Pt7NiGe2Si6 [Pm] (uniaxial [100] strain of +1.6%) was studied in LDA, where its mean density of states in a window of roughly ±0.4 eV centred on E_F equals 0.269 states/eV per atom, its energy difference ΔE with respect to the unstrained lattice equals 2.414 meV atom⁻¹ and its applied uniaxial stress (σ > 0 for tension) equals 3.242 GPa.
ZrBrCl [P4/nmm] was studied in PBE, where its heat of formation equals -0.87 eV atom⁻¹.
A nanosheet of ordered Ti0.5Zr0.5Se2 was studied in PBEsol, where its work function Φ equals 5.37 eV.
Within PBE, Ta3VO10 [Pm] ((001)-plane biaxial strain: +2%) is found to have an a of 4.006 angstrom, a unit-cell parameter b of 3.894 angstrom, a lattice parameter c of 12.62 angstrom, a crystallographic density D_x of 6.359 g/cc, a mean NN distance of 1.852 angstrom and a shortest V–neighbor distance in the first coordination shell of 1.603 angstrom.
Within HSE06, a sheet of Ti2N2FBr (+0.5% biaxial strain in its plane) (remark: doubtful) is found to have an electron affinity χ of 5.53 eV.
MoZr5N6 [P-6m2] was studied in SCAN (remark: doubtful: it includes the strain energy of another functional's geometry), where its heat of formation equals -1.62 eV atom⁻¹.
Experiment gives MnZn3 (Pm-3m) a volume of 14.38 Å³/atom (diffraction). Within PET-OMat-S (machine-learned potential), MnZn3 [P-6m2] (remark: not the ground state) is found to have an average volume per atom of 14.3 Å³/atom.
Ta2Zr3CN4 [I4/mmm] was studied in PBE, where its mean density of states in a window of roughly ±0.2 eV centred on E_F equals 0.307 states/eV per atom.
Within LDA, Cu3S2Se [P-6m2] (uniaxial [0001] strain of +1.2%) is found to have an average volume per atom of 17.2 Å³/atom.
PbZnSe2 [P3m1] was studied in r²SCAN+rVV10, where its effective mass of electrons equals 0.37 mₑ.
ordered Mg0.5Zn0.5S [Cm] was studied in HSE06@PBE, where its computed electronic band gap equals 3.93 eV.
Hf3Si3N8 [Pm] was studied in MACE-MPA-0+D3(BJ) (machine-learned potential), where its heat of formation equals -1.29 eV atom⁻¹.